Calculations on calcium diiodide (#164) with HSE06 yield a theoretical bandgap energy of 4.55 eV. Measurements on it find a band gap of 6.0 eV.
Calculations on the (110) surface of V2ReTc (Fm-3m) with r2SCAN+rVV10 yield an electron work function of 4.90 eV.
Calculations on PtCaH4 (#15) with r2SCAN yield a net magnetization of 0.00 μB per atom.
Calculations on the 4H polytype of SiC containing 10^17.8 Al dopant atoms/cm³ after 1200 °C growth in a 10^−1 bar hydrogen ambient with anion share 1 followed by annealing at 1200 °C with HSE06 defect energies in mass action (remark: hydrogen from H2 or its compound with the anion, whichever gives it the lower chemical potential) yield a base-10 logarithm of the hole concentration per cm³ of 16.91 and a supersaturation Δμ of -0.431 eV.
Calculations on eulytine (bismuth orthosilicate) with r2SCAN yield a ΔEf of -2.18 eV/atom.
With r2SCAN+rVV10, we obtain for the (0001) surface of KGeSiH (P3m1) (remark: may be polar) a γ_surf of 0.56 J/m².
Calculations on the (0001) face of SnCuLa3S7 (#173) with r2SCAN (remark: may be polar) yield a γ_surf of 0.75 J/m².
With r2SCAN, we obtain for CuY2TlSe4 (#160) an atomic volume of 26.1 A^3/atom.
Calculations on Pd6Ba2Sb (#12) with r2SCAN yield a net magnetization of 0.00 μB per atom.
With r2SCAN+rVV10, we obtain for 4H-plumbous iodide a net magnetization of 0.00 μB per atom.
Calculations on the (0 1 0) face of Be2MgO3 (#36) with r2SCAN yield a γ_surf of 1.38 J/m².
Calculations on InAs–GaAs alloy (47% GaAs) doped with Zn to 10^19.3 cm⁻³, grown at 600 °C, anion share 0.85 and a hydrogen partial pressure of 10^−1 bar, with a post-growth anneal at 400 °C with HSE (33% exact exchange) with PBEsol spin-orbit shift yield an acceptor level above the valence band maximum of 0.0198 eV.
Calculations on orthorhombic perovskite scandium orthoaluminate with r2SCAN yield a clamped-ion permittivity ε∞ computed with the r2SCAN functional of 4.11.
With r2SCAN, we obtain for RhThSi3 (#107) a ΔEf of -0.83 eV/atom.
Calculations on Ga4Ni3 (#123) with r2SCAN yield a ρ_calc of 8.22 g cm⁻³, a formation energy with respect to competing phases of 70 meV/atom, a cohesive energy of 3.97 eV/atom and an electronic density of states at the Fermi level N(EF) of 0.42 per eV per atom.
With r2SCAN+rVV10, we obtain for the (0 1 0) face of AlMg2TeI5 (#8) a valence band maximum below the vacuum level of 6.22 eV.
With our DFT code (PBE), we obtain for a Σ5(100) twist boundary in copper decorated with boron and yttrium a grain boundary energy of -0.517 J/m², a grain-boundary segregation energy E_seg of -1.38 eV per solute and an excess volume per GB area ΔV/A of 1.19 Å.
Calculations on PaYO4 (#141) with HSE06 yield a theoretical smallest direct band-gap energy Eg,dir of 4.75 eV.
With PBE, we obtain for cubic Laves phase Mg2Th a ΔEf of 0.01 eV/atom. In experiments on Mg2Th (phase not stated), the formation enthalpy is -7.5 kcal/mol, or -0.108 eV/atom (298 K).
With r2SCAN, we obtain for Ti3Cd2 (P-3m1) a ΔEf of 0.02 eV/atom.
Calculations on Sn2Sr3O7 (#139) with r2SCAN yield a ΔEf of -2.56 eV/atom.
Calculations on NC-terminated Si-face 3C-SiC(111) under +1% strain with VASP (HSE06) yield a surface ionization potential of 10.7 eV and an electron affinity energy of 8.48 eV.
Calculations on the (011) surface of LaAg2 (Imma) with r2SCAN+rVV10 yield a γ_surf of 1.02 J/m².
With HSE06, we obtain for CdSb2O6 (#162) a theoretical smallest direct band-gap energy Eg,dir of 3.48 eV.
With PBE with harmonic transition-state theory and trapping, we obtain for H in Cu doped with 10 ppm Ti at T = 260 °C a log10 permeability (mol/m/s/Pa^0.5) of -14.47.
Calculations on SnSe containing 10^19 Na atoms/cm³, grown at 450 °C and anion richness 1 (0 = anion-poor, 1 = anion-rich) with VASP (PBEsol with hybrid band edges) yield a base-10 logarithm of the hole concentration per cm³ of 19.09, a log10 of the compensating charge concentration in cm⁻³ of 13.6 and a supersaturation Δμ of -0.275 eV.
With r2SCAN+rVV10, we obtain for ErNa3Cl6 (#163) an atomic volume of 25.4 A^3/atom. Experimentally, ErNa3Cl6 (P21/c) has a volume of 25.21 Å³/atom (diffraction).
With r2SCAN+rVV10, we obtain for PdGeP (Pbca) a net magnetization of 0.00 μB per atom.
With Quantum ESPRESSO (PBE, charged gate), we obtain for H|Si2|H with 10×10¹² electrons per cm² a VG of 1.86 V and a t_CET of 1.69 nm.
Calculations on the (10-10) face of ScKSeS (#156) with r2SCAN+rVV10 yield a γ_surf of 0.60 J/m².
With our DFT code (r2SCAN-D4), we obtain for the ATS-type SiO2 molecular sieve at 3 bar and 330 K (SF6 alone) an isosteric heat of adsorption of 38.6 kJ mol⁻¹.
Calculations on PdCs3H5 (#127) with r2SCAN yield a net magnetization of 0.00 μB per atom.